DFT results

Compound	Space group	Case	experiment	Functional	Remark	Result
Ti2CSn MAX phase	P63/mmc	-	-	r2SCAN	-	mean density of states in a window of roughly ±0.2 eV centred on E_F 0.437 states/eV per atom
ZrHf3Si4	Pmm2	-	-	rSCAN	doubtful	mean density of states in a window of roughly ±0.2 eV centred on E_F 0.410 states/eV per atom
W5Si3	I4/mcm, #140	+2% strain along [001], no Poisson relaxation	-	PBEsol	-	mean density of states in a window of roughly ±0.4 eV centred on E_F 0.584 states/eV per atom; E_strained − E_unstrained 7.211 meV atom⁻¹; uniaxial stress σ (positive in tension) 7.900 GPa
orthorhombic SiSe2	Ibam	-0.75% biaxial strain in the (001) plane	-	r2SCAN+D3(BJ)	-	effective mass of electrons 0.65 m0
Pb3STe2	I4/mmm, #139	(001) plane strained biaxially by +1.6%	-	r2SCAN	-	lattice strain perpendicular to the (001) planes -0.281 %
C2GeSi	C2/m	at 3 GPa	-	GFN1-xTB (tight binding)	-	mean density of states in a window of roughly ±0.2 eV centred on E_F 0.197 states/eV per atom
Co3NiSi8	Cmmm, #65	-	-	SevenNet-l3i5 (machine-learned potential)	-	volume 12.9 Å³/atom
ordered Cd0.25Zn0.75S	Cm, #8	under 12 GPa pressure	-	GLLB-SC	-	effective mass of electrons 0.21 m0
beta1-NiZn	-	(001) biaxial strain, ε_∥ = -2.4%, ε_⊥ = 0	-	rSCAN	-	mean density of states in a window of roughly ±0.2 eV centred on E_F 0.278 states/eV per atom; average electron speed at the Fermi level 8.136 10⁵ m/s
MnP-type PtGe	Pnma, #62	uniaxially strained by +2% along [010]	unstrained PtGe (Pnma): volume = 16.14 Å³/atom (diffraction)	PBE	-	volume 17.0 Å³/atom
K2MgSnO4	F-43m, #216	-	-	mBJ	-	effective mass of electrons 0.57 m0
CdZnTe2	P3m1	-	-	PBE	-	C33 76.12 GPa; C44 13.84 GPa; Poisson's ratio (Voigt–Reuss–Hill average) 0.313; longitudinal wave velocity of the polycrystalline aggregate 3.302 km s⁻¹; polycrystalline transverse sound velocity 1.721 km s⁻¹; θ_D from the mean sound velocity 179.1 K